Task: estimate the PBEsol result for a Mg_i^× center in Mg2RhIn3 (Pmma, no. 51) (relative to the pure elements, supercell of 24 atoms).
Answer: E_f 1.43 eV

Q: What does r²SCAN+SOC give for a Va_Ta^× center (site 2 of 4) in Ta4V2C3 (P3m1, no. 156) (36-atom supercell)?
A: The electronic DOS in a window of about ±0.4 eV centered on the Fermi energy is 0.458 states/eV per atom.

Task: estimate the PBEsol result for a neutral Ag vacancy (5-fold site) in BaAg3In4 (P4/mmm) (32-atom cell, from the pure elements).
Answer: E_f 0.70 eV

Q: What does HSE06 give for a Vac_Te^× center in Y2Ni2Te (P-6m2, no. 187) (35-atom supercell)?
A: The electronic DOS in a window of about ±0.4 eV centered on the Fermi energy is 0.658 states/eV per atom.

Task: estimate the optB86b-vdW result for BaTiH4 (R-3m) (remark: doubtful: the cell's symmetry or starting geometry may have kept it from a lower structure).
Answer: electronic DOS in a window of about ±0.4 eV centered on the Fermi energy 0.488 states/eV per atom

Experiment gives bulk CdSnO3 (Pnma) an optical gap of 3.0 eV (at an unstated temperature).
Q: What does r2SCAN give for the (11-20) surface of CdSnO3 (R3c) (8.3 Å film)?
A: The theoretical bandgap is 1.24 eV.

Q: What does HSE12s give for a (001)-oriented slab of NbV2Ga2 (t_film ≈ 10 Å, surface ∥ parent {110}_tet, Ti replacing the outermost V) (remark: doubtful)?
A: The vacuum work function is 2.85 eV.

Q: What does PET-MAD-S 1.6 (machine-learned potential) give for a neutral Sb-on-As antisite (site 3 of 5) in Ga2Al6As5Sb3 (Cm) (48-atom cell, from the pure elements)?
A: The E_f is 0.73 eV.

Q: What does LDA give for the (100) surface of V3Ru5 (Pbam) (13.0 Å film) (remark: doubtful: it includes the strain energy of another functional's geometry)?
A: The specific surface energy is 3.43 J m⁻².

Task: estimate the r2SCAN result for the (100) surface of Hg2ZnO3 (Cmc21) (10.5 Å film).
Answer: specific surface energy 0.54 J m⁻²

Q: What does r2SCAN give for Se substituting for As (site 1 of 2) in Al8P3As2Sb3 (Cm) (1 in 4)?
A: The cell parameter a is 26.68 angstrom, the unit-cell edge length b is 4.109 angstrom, the lattice parameter c is 7.109 angstrom, the mean dopant-site bond length (CN = 4) is 2.574 angstrom and the volume change per atom is 0.051 %.

Task: estimate the r2SCAN result for an Y5Ru4Ga(101) slab (P4/mmm, no. 123) (film thickness 13.3 Å).
Answer: specific surface energy 1.78 J m⁻²